{"compound": "RuCo intermetallic", "space_group": "Pm-3m", "method": "WC", "cell volume per atom [Å^3/atom]": 12.1}
{"compound": "PdNi5Sn2 intermetallic", "space_group": "Pmm2", "method": "MACE-MPA-0 (machine-learned potential)", "cell volume per atom [Å^3/atom]": 13.5}
{"compound": "rutile titanium(IV) oxide", "method": "rev-vdW-DF2", "cell volume per atom [Å^3/atom]": 10.5, "measured": "volume = 10.41 Å³/atom (diffraction)"}
{"compound": "tin cadmium sulfide (SnCdS2)", "space_group": "P4/mmm", "system": "+2% uniaxial strain along [100]", "method": "DFT (r2SCAN)", "cell volume per atom [Å^3/atom]": 22.4}
{"compound": "CoCu", "space_group": "P3m1", "system": "-1% biaxial strain in the (0001) plane", "method": "DFT (PBE)", "cell volume per atom [Å^3/atom]": 11.3}
{"compound": "K2RbBiCl6", "space_group": "Fm-3m", "system": "at 3 GPa", "method": "PET-OMAD-S (machine-learned potential)", "cell volume per atom [Å^3/atom]": 32.7}
{"compound": "indium gallium aluminum nitride (InGaAl2N4)", "space_group": "Cm", "system": "+0.8% biaxial strain in the (001) plane", "method": "PET-OMAD-S+D3(BJ) (machine-learned potential)", "cell volume per atom [Å^3/atom]": 11.8}
{"compound": "PtNi3SiGe3", "space_group": "Pm", "system": "-1.2% biaxial strain in the (001) plane", "method": "DFT (PBEsol)", "cell volume per atom [Å^3/atom]": 13.5}